Calculated properties

G0W0@r2SCAN run on CsB3O5 (space group P212121), on the r2SCAN structure finished: calculated minimum direct energy gap = 8.86 eV; vs measured: optical gap 7.42 eV (absorption edge)
hybrid DFT (HSE06) run on spinel silicon nitride finished: calculated minimum direct energy gap = 4.83 eV; vs measured: band gap 5.05 eV